DFT results

At the r²SCAN+rVV10 level, SrAs [P63/mmc] shows a magnetic moment of 0.0 μB per atom.
At the r2SCAN level, Ho2Ni3B6 [Cmmm] shows a volume of 10 Å³ per atom.
At the GW (G0W0@r²SCAN) level, r-BN [#160] shows a calculated band gap of 6.4 eV. Experiment gives it an optical gap of 5.95 eV (3-layer polytype, 8 K, micro-photoluminescence).
According to r²SCAN+rVV10, KNbCl₆ (potassium niobium chloride) [#216] has a volume of 29 Å³ per atom.
According to PBEsol, YRhH3 [Cmcm] has a resistivity at 300 K of a square wire 8 nm wide of 8.7 μΩ cm.
According to PBE0, alpha-quartz SiO₂ has a calculated band gap of 8.5 eV. Measurements on it find a band gap of 9.0 eV (quartz, approximate).
According to r²SCAN+rVV10, YHCl [#166] has a volume of 18 Å³ per atom.
According to r²SCAN+rVV10 with independent particles and HSE06's gap, CsPdTlAs₂ (cesium palladium thallium arsenide) [#63] (gap: HSE06, wavelength: 589, thickness: 500) (remark: on HSE06's gap) has an absorption coefficient at 589 nm of 44.03 per μm and a limiting solar efficiency of a film 500 nm thick of 23.8 %.
At the r2SCAN level, intermetallic MgPt [#198] shows a share of sunlight that a flat surface absorbs of 31 %, a plasmonic quality −ε1/ε2 at 633 nm of 0.69, a reflectance at 633 nm of 65 %, a transmittance of daylight through a film 10 nm thick of 29 %, a contrast of the reflectance between polarisations at 633 nm of 0 points and a ratio of the second-greatest to the greatest of the three principal plasma energies of 1.
According to r²SCAN with independent particles and HSE06's gap, at 589 nm, SbB₃O₆ [#5] has a birefringence at 589 nm, if that lies below the direct gap of 0.166 and a refractive index at 589 nm, if that lies below the direct gap of 1.81.
According to r²SCAN+rVV10, HfBeB (hafnium beryllium boride) [#194] has an energy above competing phases of 6 meV/atom and a states at Fermi level of 0.31 per eV per atom.
At the r²SCAN+D4 level, ordered W₀.₅Mo₀.₅SeS [#187] shows a density-of-states mass of the electrons of 1.52 mₑ, an electrons' least distance to the next band, among the states near their edge of 0.59 eV, an electron mass in the lightest direction of 0.29 mₑ, an electrons' distance to the next band at their edge of 0.65 eV, a density-of-states mass of the holes of 0.81 mₑ and a holes' least distance to the next band, among the states near their edge of 0.43 eV.
According to r2SCAN, SnTaN3 [Cc] (temperature: 300, grain: 50) has a lattice thermal conductivity in its best direction at 300 K by the Boltzmann equation in r2SCAN of 12.84 W/(m K), a lattice thermal conductivity in its worst direction at 300 K by the Boltzmann equation in r2SCAN of 8.29 W/(m K), a ratio of the best direction's lattice thermal conductivity to the worst's at 300 K by the Boltzmann equation in r2SCAN of 1.55, a mean lattice thermal conductivity with one isotope of each element at 300 K by the Boltzmann equation in r2SCAN of 10.51 W/(m K), a mean width of the phonons, as a share of their frequency, at 300 K by the Boltzmann equation in r2SCAN of 1.5 % and a share of the lattice thermal conductivity that is tunnelling between modes at 300 K by the Boltzmann equation in r2SCAN of 1 %.
At the r²SCAN+rVV10 level, ordered CuTe₀.₅Se₀.₅ [#99] shows a least plasma energy over polarisations of 4.18 eV, a share of sunlight that a flat surface absorbs of 38 %, a plasmonic quality −ε1/ε2 at 633 nm of 3.56 and a reflectance at 633 nm of 83 %.
According to r2SCAN, BeZrF₆ (beryllium zirconium fluoride) [#225] has a magnetic moment of 0.0 μB per atom.
According to PBEsol, intermetallic CaMgCd [#74] (wavelength: 300, thickness: 10) has a least plasma energy over polarisations of 5.18 eV, a ratio of the second-greatest to the greatest of the three principal plasma energies of 0.93, a reflectance at 300 nm of 49 %, a plasmonic quality −ε1/ε2 at 300 nm of 0.64, a lightness L* of 90 and a redness a* of -2.
According to PBEsol, Ti2O3S [C2] has a formation energy of -2.6 eV per atom.
At the phonons alone in r²SCAN, at 300 K level, intermetallic InPb [#129] shows a mean free path of electrons at 300 K in r2SCAN of 3.9 nm.
At the r2SCAN level, NaLi₂Sb (sodium lithium antimonide) [#44] shows a magnetic moment of 0.0 μB per atom.
At the r²SCAN with independent particles and HSE06's gap, at long wavelengths level, LuSBr [Pmmn] shows a long-wave birefringence by independent particles of 0.110 and a long-wave refractive index by independent particles of 2.08.
At the PBEsol level, Hf₂S (hafnium sulfide) [#164] shows a resistivity at 300 K of a square wire 8 nm wide of 34.2 μΩ cm.
At the r2SCAN level, Mg₃Pd₂AuH₃ (magnesium palladium gold hydride) [#123] shows a magnetic moment of 0.0 μB per atom.
According to a calculation of masses (PBEsol's bands fitted to HSE06's, with spin-orbit coupling), BaAg₂S₂ (barium silver sulfide) [#164] has a mean hole mass in HSE06 of 0.77 mₑ, a complexity factor of the holes in HSE06 of 1.6, a density-of-states mass of the holes in HSE06 of 1.05 mₑ, a hole mass in HSE06, in the lightest direction of 0.68 mₑ, a hole mass in HSE06, in the heaviest direction of 1.03 mₑ and a least vertical distance from the holes' band to the next, near its edge, in HSE06 of 0.00 eV.
According to r2SCAN, NaBiO₃ (sodium bismuth oxide) [#62] has a formation energy of -1.2 eV per atom.